Calculated properties

Crystal & Symmetry & Case & Functional & Remark & Computed band gap [eV] & lab value \\
\hline
AgZnInTe3 & P1 & - & HSE06 & - & 0.99 & - \\
trigonal InAl$_{2}$AsP$_{2}$ & P3m1, no. 156 & - & r²SCAN & - & 1.70 & - \\
tetragonal intermetallic ZrVAl$_{2}$ & I4/mmm, no. 139 & - & WC & - & 0.00 & - \\
Al3N2Sb & P3m1 & - & TPSS & - & 0.00 & - \\
trigonal SrAlSnH (strontium aluminum tin hydride) & P3m1, no. 156 & - & PBEsol+D3(BJ) & - & 0.61 & - \\
monoclinic InGaBi$_{2}$S$_{2}$ (indium gallium bismuth sulfide) & Cm, no. 8 & - & rVV10 & doubtful: the gap is so narrow that the bands may be crossed or inverted & 0.13 & - \\
tetragonal GaAl$_{2}$N$_{3}$ (gallium aluminum nitride) & I4/mmm, no. 139 & under biaxial strain of -1.6% in the (001) plane & LDA & - & 2.46 & GaAl2N3 (alloy, P63mc): band gap = 4.87 eV (film, optical transmittance and reflectance) \\
hexagonal Al$_{2}$TeSe & P$\bar{6}$m2, no. 187 & - & DD-RSH-CAM & - & 1.98 & - \\
BiInSe2 & R3m & on the lattice of YInSe2 & GGA-PBEsol & - & 0.00 & - \\
K4Cu3Ag & Pmm2 & - & HSE06 & - & 0.00 & - \\
tetragonal intermetallic NbIr$_{5}$Al$_{4}$ & P4/mmm, no. 123 & - & HSE12+SOC & - & 0.00 & - \\
orthorhombic ScIn$_{2}$AlN$_{4}$ (scandium indium aluminum nitride) & Cmmm, no. 65 & - & HSE12s & - & 2.37 & - \\
tetragonal intermetallic LiLaCoAl$_{2}$ & P4/mmm, no. 123 & - & PBEsol+DMFT & - & 0.00 & - \\
monoclinic CdZn$_{3}$W$_{4}$O$_{16}$ (cadmium zinc tungsten oxide) & P2, no. 3 & under biaxial strain of -1% in the (100) plane & HSE06 & - & 4.41 & - \\
Sr2CuO2Cl & R-3m & - & HSE06 & - & 4.04 & - \\
orthorhombic Rb$_{2}$SnBrCl$_{3}$I$_{2}$ & Fmm2, no. 42 & - & DSH & - & 3.84 & - \\